Computed values

formula, space group, case, functional, remark, result, measured
ScNi2Si2, No. 139, -, LDA, -, "near-Fermi-level density of states (DOS, window half-width ≈ 0.2 eV) 0.697 states/eV per atom", -
MgZn4Se5, No. 166, -, r2SCAN, -, "near-Fermi-level density of states (DOS, window half-width ≈ 0.2 eV) 0.174 states/eV per atom", -
CdYAuGa, No. 216, -, HSE06, doubtful, "near-Fermi-level density of states (DOS, window half-width ≈ 0.2 eV) 0.357 states/eV per atom; average v_F 8.006 10⁵ m/s", -
antiperovskite Gd3AlC, -, "biaxial ε_∥ = -1.2%, (001) plane", LDA, -, "near-Fermi-level density of states (DOS, window half-width ≈ 0.2 eV) 0.551 states/eV per atom; near-E_F spin polarization -16.31 %; max. atomic spin moment m_s 6.934 μ_B", -
SnGe, No. 53, +1% uniaxial deformation along [010], PBEsol, -, "near-Fermi-level density of states (DOS, window half-width ≈ 0.2 eV) 0.109 states/eV per atom; strain energy per atom 0.617 meV per atom; uniaxial normal stress (compression negative) 0.770 GPa", -
PtSnS2Te2, No. 156, -, rVV10, doubtful: it relaxed to a cell whose proportions differ from the given one's by over 8%, "near-Fermi-level density of states (DOS, window half-width ≈ 0.2 eV) 0.417 states/eV per atom; Hill shear modulus 12.92 GPa; E_Hill 35.21 GPa; single-crystal elastic constant C11 84.33 GPa; single-crystal elastic constant C12 48.67 GPa; single-crystal elastic constant C13 31.61 GPa", -
Fe2CrCSn, No. 123, -3% uniaxial deformation along [001], mBEEF, -, "near-Fermi-level density of states (DOS, window half-width ≈ 0.2 eV) 0.759 states/eV per atom; near-E_F spin polarization -29.01 %; max. atomic spin moment m_s 2.035 μ_B; strain energy per atom 6.087 meV per atom; uniaxial normal stress (compression negative) -2.326 GPa", -
PbGe3Si, No. 44, in the unit cell of SnGe3Si, HSE06, -, "near-Fermi-level density of states (DOS, window half-width ≈ 0.2 eV) 0.017 states/eV per atom", -
Hf2CS, R-3m, -, r²SCAN-L, -, "near-Fermi-level density of states (DOS, window half-width ≈ 0.2 eV) 0.305 states/eV per atom; average v_F 4.271 10⁵ m/s", -
MgHf2C, No. 194, -, sX-LDA, -, "near-Fermi-level density of states (DOS, window half-width ≈ 0.2 eV) 0.540 states/eV per atom", -
CaF2-type nickel disilicide, -, "biaxial ε_∥ = +2%, (001) plane", PBEsol, -, "near-Fermi-level density of states (DOS, window half-width ≈ 0.2 eV) 0.298 states/eV per atom; average v_F 6.559 10⁵ m/s; orientationally averaged unscreened plasma frequency 5.493 eV; ab-plane unscreened plasma frequency 5.627 eV; Drude ħω_p (c-axis component) 5.213 eV; bulk resistivity × MFP, directional mean 13.01 10⁻¹⁶ Ω m²", unstrained NiSi2 (Fm-3m): plasma energy 4.6 eV (Drude fit to optical constants); unstrained NiSi2 (Fm-3m): plasma energy 4.6 eV
LaHfNi, No. 129, -, PBEsol, -, "near-Fermi-level density of states (DOS, window half-width ≈ 0.2 eV) 0.861 states/eV per atom; Hill shear modulus 28.45 GPa; E_Hill 76.72 GPa; single-crystal elastic constant C11 130.7 GPa; single-crystal elastic constant C12 55.06 GPa; single-crystal elastic constant C13 63.39 GPa", -
YPdCd4, No. 216, in the unit cell of YPdAu4, r²SCAN+SOC, -, "near-Fermi-level density of states (DOS, window half-width ≈ 0.2 eV) 0.627 states/eV per atom", -
LaTi2CoIr, No. 63, -, HSE06, -, "near-Fermi-level density of states (DOS, window half-width ≈ 0.2 eV) 0.723 states/eV per atom", -
Ca2AgAl7, P4mm, -, HSE06, -, "near-Fermi-level density of states (DOS, window half-width ≈ 0.2 eV) 0.178 states/eV per atom", -
ZrTaAs2, No. 187, -, MS-PBEl, -, "near-Fermi-level density of states (DOS, window half-width ≈ 0.2 eV) 0.501 states/eV per atom", -